Computed values

Within r2SCAN+rVV10, CeSnO4 (P4/mmm) is found to have an atomic volume of 12 Å3/atom.
Ag5Sn (#10) was studied in HSE06 hybrid DFT, where its atomic volume equals 19 Å3/atom.
Within r2SCAN meta-GGA, GeO2 (#72) (remark: without LO-TO splitting) is found to have a highest-frequency Γ mode without LO–TO splitting of 1052 cm^-1. When GeO2 (rutile-type, P42/mnm) is measured, the highest zone-centre phonon is 873 cm⁻¹ (300 K, micro-Raman spectroscopy).
SrZn2F6 (#162) (uniaxial [1-100] strain of +2%) was studied in HSE06+BSE, where its E_b (lowest direct exciton) equals 1.747 eV, its spectral position of the lowest-energy bright exciton equals 5.925 eV and its BSE refractive index at 589 nm equals 1.523.
Within DFT (PBEsol), TaNb5N6 (#155) is found to have a stiffness matrix element C33 of 817.9 GPa, a stiffness matrix element C44 of 237.5 GPa, a ν_H of 0.224, an aggregate compressional wave velocity V_P of 8.284 km s⁻¹, a shear sound speed (polycrystalline) of 4.939 km s⁻¹ and an elastic-constant Debye temperature T_D of 739.7 K.
Within rVV10, LaGaAl (#194) is found to have a ΔE_f of -0.6 eV atom⁻¹.
Within r2SCAN meta-GGA, BaFBr (#62) (remark: without LO-TO splitting) is found to have a highest-frequency Γ mode without LO–TO splitting of 271 cm^-1.
Within optPBE-vdW, Zr2NbCo2 (#71) is found to have a ΔE_f of -0.3 eV atom⁻¹.
ZnIn2GeO6 (R-3) was studied in SCAN+rVV10 (remark: doubtful), where its directionally averaged hole effective mass (harmonic mean) equals 2.759 mₑ.
Sr2PdLiN (#123) was studied in HSE06 hybrid DFT, where its ΔE_f equals -0.5 eV atom⁻¹.
BaCdAl (#139) (at the lattice parameters of BaMgAl) was studied in r2SCAN+SOC, where its computed electronic band gap equals 0.0 eV.
Within r2SCAN meta-GGA, HfAuNiZn (F-43m) is found to have an atomic volume of 16 Å3/atom.
BaMgAu2Zn2 (P-3m1) was studied in DFT-LDA, where its near-Fermi-level density of states (DOS, window half-width ≈ 0.2 eV) equals 0.513 states/eV per atom.
wurtzite BeS (under biaxial strain of -1.5% in the (11-20) plane) was studied in SCAN0, where its atomic volume equals 14 Å3/atom.
B4AsP3 (#8) was studied in MS-B86bl, where its directionally averaged hole effective mass (harmonic mean) equals 0.357 mₑ and its excess enthalpy over a mechanical mixture of P63mc BP and P63mc BAs equals 13.58 meV atom⁻¹.
Within r2SCAN+rVV10, ZrPd2P2 (#164) is found to have a computed electronic band gap of 0.0 eV.
Within r2SCAN meta-GGA, CsRbY2O4 (#187) is found to have a min. optical phonon freq. at Γ (imag. as negative) of 48.00 cm^-1, an ε_∞ (isotropic average) of 3.641, a long-wavelength refractive index n_∞ averaged over polarisation directions of 1.908 and a double refraction (n_e − n_o) of -0.070.
Within PET-MAD-S 1.6 (machine-learned potential), NaLuPoTe (#160) (1:1 superlattice) is found to have a Voigt–Reuss–Hill shear modulus of 20.93 GPa, a polycrystalline Young's modulus (Hill) of 51.14 GPa, a highest Γ-point phonon frequency of the simulation cell of 140.3 cm^-1, a ν_H of 0.222, an aggregate compressional wave velocity V_P of 2.869 km s⁻¹ and a shear sound speed (polycrystalline) of 1.716 km s⁻¹.
Cd3BAsO3 (#194) was studied in DFT (PBEsol), where its B_0 equals 77 GPa.
TiVS3Se (#8) was studied in r2SCAN+rVV10, where its atomic volume equals 19 Å3/atom.
Within PET-OMAD-S+D3(BJ) (machine-learned potential), Al2InGa2As5 (Cm) (-2.4% biaxial strain in the (010) plane) is found to have a min. optical phonon freq. at Γ (imag. as negative) of 43.88 cm^-1.
Within CHGNet 0.3.0 (machine-learned potential), NbAs (#109) (under biaxial strain of +2% in the (110) plane) (remark: without LO-TO splitting) is found to have a highest-frequency Γ mode without LO–TO splitting of 181 cm^-1. In the lab, unstrained NbAs (non-centrosymmetric body-centred tetragonal (NbAs type), I41md) shows a highest zone-centre phonon of 268.2 cm⁻¹ (single crystal, 300 K, polarized micro-Raman).
Within DFT (PBEsol), Pd3In (#221) (remark: without LO-TO splitting) is found to have a highest-frequency Γ mode without LO–TO splitting of 204 cm^-1.
Zn4CuSi (#123) was studied in HSE06 hybrid DFT, where its ΔE_f equals 0.1 eV atom⁻¹.
Within PET-MAD-S 1.6 (machine-learned potential), Ti2Cr (#63) (uniaxial [010] strain of -2.4%) is found to have a min. optical phonon freq. at Γ (imag. as negative) of 126.6 cm^-1.
Cr3Si-type Nb3Rh (under biaxial strain of +1% in the (111) plane) was studied in MACE-MPA-0 (machine-learned potential), where its energy relative to the unstrained structure equals 2.877 meV atom⁻¹ and its average of the two in-plane principal stresses (tension taken as positive) equals 2.647 GPa.
Within DFT (PBEsol), Ti4CuGa (#97) is found to have a stiffness matrix element C33 of 174.7 GPa, a stiffness matrix element C44 of 40.48 GPa, a Drude plasma energy ħω_p averaged over directions of 2.612 eV, a Drude ħω_p (ab-plane component) of 2.062 eV, a c-axis unscreened plasma energy of 3.460 eV and a bulk resistivity × MFP, directional mean of 14.80 10⁻¹⁶ Ω m².
Within GFN1-xTB (tight binding), Al2Ga2SbAs3 (#25) (remark: without LO-TO splitting) is found to have a highest-frequency Γ mode without LO–TO splitting of 360 cm^-1.
Within MACE-MPA-0 (machine-learned potential), VInBiF6 (P3) (remark: doubtful: it relaxed to a cell whose proportions differ from the given one's by over 8%) is found to have a stiffness matrix element C44 of 7.20 GPa, a ν_H of 0.350, an aggregate compressional wave velocity V_P of 3.303 km s⁻¹, a shear sound speed (polycrystalline) of 1.586 km s⁻¹ and an elastic-constant Debye temperature T_D of 193.3 K.
MnPt5 (Cmmm) (+1% biaxial strain in the (010) plane) was studied in r2SCAN meta-GGA, where its total magnetic moment per atom equals 0.9 μB per atom.
Within PET-OMat-S (machine-learned potential), Ti2InAl3 (#65) is found to have a Voigt–Reuss–Hill shear modulus of 61.52 GPa, a polycrystalline Young's modulus (Hill) of 152.2 GPa, a ν_H of 0.237, an aggregate compressional wave velocity V_P of 6.163 km s⁻¹, a shear sound speed (polycrystalline) of 3.617 km s⁻¹ and an elastic-constant Debye temperature T_D of 462.9 K.
trirutile ZnTa2O6 was studied in r2SCAN meta-GGA, where its a equals 4.739 angstrom, its c-axis lattice parameter equals 9.189 angstrom, its density ρ equals 8.421 g cm⁻³, its nearest-neighbor distance averaged over all atoms equals 1.993 angstrom, its shortest O nearest-neighbour distance equals 1.976 angstrom and its longest O–neighbour distance in the first coordination sphere equals 2.126 angstrom.